{"formula": "cadmium(II) chloride", "sg": "R3̄m, rhombohedral", "case": "isolated sheet, 3 ML", "xc": "LDA (VWN)", "computed bandgap energy [eV]": 3.34, "experimental value": "bulk CdCl2 (R-3m): band gap = 6.4 eV (single crystal, near-normal-incidence reflectance)"}
{"formula": "rock-salt AgCl", "sg": "Fm-3m", "case": "(110) surface, 9.6 Å film", "xc": "HSE06@PBE", "electron affinity (EA) [eV]": 4.20, "experimental value": "AgCl (Fm-3m): electron affinity = 3 eV"}
{"formula": "silver gallium oxide", "sg": "P3m1, trigonal", "case": "neutral missing Ag atom (v_Ag), relative to the pure elements, supercell of 36 atoms", "xc": "SevenNet-l3i5 (machine-learned potential)", "energy of formation [eV]": 0.56}
{"formula": "Mo₂S₃Se", "sg": "P3m1, trigonal", "xc": "HSE06@PBE", "computed width of the largest electronic gap close to EF [eV]": 1.211, "computed HOMO-LUMO energy gap ΔEHL [eV]": 1.211, "experimental value": "Mo2S3Se (alloy, P63/mmc): optical gap = 1.79 eV (1 layer, photoluminescence)"}
{"formula": "Ga₃Al₂Sb₅", "sg": "R3m, rhombohedral", "case": "(112̄0) slab, t_film = 8.7 Å", "xc": "PET-OMat-S+D3(BJ) (machine-learned potential)", "surface formation energy [J/m²]": 0.70}
{"formula": "Ta2Se3S", "sg": "P3m1", "xc": "PBE+D3(BJ)", "formation energy from the elements [eV/atom]": -0.88}
{"formula": "bismuth tribromide", "case": "isolated sheet", "xc": "DFT-PBE", "a-axis length [Å]": 7.392, "z_max − z_min of the atomic positions [Å]": 3.363}
{"formula": "alpha-cristobalite SiO2", "sg": "P41212", "case": "(100) surface, 7.5 Å film", "xc": "PBE+D3(BJ)", "computed bandgap energy [eV]": 5.71, "experimental value": "bulk SiO2 (quartz, P3121): band gap = 9.0 eV (approximate)"}
{"formula": "Ga₄AlAs₄Sb", "sg": "Imm2, orthorhombic", "case": "(100) slab, t_film = 6.2 Å", "xc": "DFT-PBE", "surface formation energy [J/m²]": 0.59}
{"formula": "SrAuSi3", "sg": "I4mm", "case": "neutral Si vacancy (4-fold site), under +0.75% of biaxial strain in the (001) plane (on the ordered crystal's own axes), 25-atom cell", "xc": "DFT-PBEsol", "average outward movement of the atoms coordinating the defect site [Å]": 0.084, "maximum displacement of a host atom from its unrelaxed position [Å]": 0.093}
{"formula": "B20 AuBe", "case": "(001) slab, t_film = 7.0 Å", "xc": "PBEsol+D3(BJ)", "computed bandgap energy [eV]": 0.00, "experimental value": "bulk AuBe (P213): band gap = 0 eV (a metal, no gap)"}
{"formula": "rutile VO2", "sg": "P42/mnm", "xc": "DFT (LDA)", "atomic volume [Å3/atom]": 9.3, "experimental value": "volume = 9.77 Å³/atom (diffraction)"}
{"formula": "SnGeS₂", "sg": "Cm, monoclinic", "case": "(010) slab, t_film = 4.0 Å", "xc": "vdW-DF2", "IP [eV]": 4.98}
{"formula": "Ag₄WO₄", "sg": "I4/mmm, tetragonal", "xc": "PET-OMat-S+D3(BJ) (machine-learned potential)", "atomic volume [Å3/atom]": 14.2}
{"formula": "AgIn", "sg": "C2/m, monoclinic", "case": "(100) slab, t_film = 9.8 Å", "xc": "vdW-DF-C09", "work function [eV]": 4.05}
{"formula": "HfZr₂Se₆", "sg": "P3̄1m, trigonal", "xc": "PBE+D3(BJ)", "formation energy from the elements [eV/atom]": -1.35}
{"formula": "InGaSeTe", "sg": "C2", "case": "(100) surface, 12.7 Å film", "xc": "DFT-PBE", "average nearest-neighbor distance ⟨dNN⟩ [Å]": 2.679, "slab thickness between the outermost nuclei [Å]": 11.68, "shortest interatomic contact [Å]": 2.481}
{"formula": "HfZr₂Ti₃N₆", "sg": "P1, triclinic", "case": "neutral missing Zr atom (v_Zr) (site 2 of 2), relative to the pure elements, supercell of 36 atoms", "xc": "DFT-PBEsol", "energy of formation [eV]": 3.03}
{"formula": "TiPtSeS₂Te", "case": "isolated sheet", "xc": "WC", "remark": "doubtful", "work function [eV]": 4.67}
{"formula": "Mg₄S₃Te", "sg": "P3m1, trigonal", "case": "Sb on the Te site (Sb_Te), on 1 of 4 sublattice sites", "xc": "r2SCAN0", "remark": "doubtful", "computed width of the largest electronic gap close to EF [eV]": 1.490, "total spin moment ms of the cell [μ_B]": 0.000, "largest local magnetic moment (spin contribution) [μ_B]": 0.000}
{"formula": "TaWN₂", "sg": "P3m1, trigonal", "case": "(112̄0) slab, t_film = 7.7 Å", "xc": "DFT-PBEsol", "electronic density of states near the Fermi level (within about 0.2 eV) [states/eV per atom]": 0.426}
{"formula": "Ti₂NbN₃", "sg": "Pmmm, orthorhombic", "xc": "DFT-r2SCAN", "a-axis length [Å]": 3.037, "unit-cell edge length b [Å]": 4.308, "lattice constant c [Å]": 9.137}
{"formula": "zinc silicon nitride", "sg": "P3m1, trigonal", "case": "neutral missing N atom (v_N) (next to 1 Si), relative to the pure elements, supercell of 36 atoms", "xc": "DFT-PBE", "energy of formation [eV]": 1.51}
{"formula": "Bi2Te3", "sg": "R-3m", "case": "sheet, 1 layer", "xc": "PBE+D3(BJ)", "average nearest-neighbor distance ⟨dNN⟩ [Å]": 3.093, "z_max − z_min of the atomic positions [Å]": 7.578, "a-axis length [Å]": 4.347}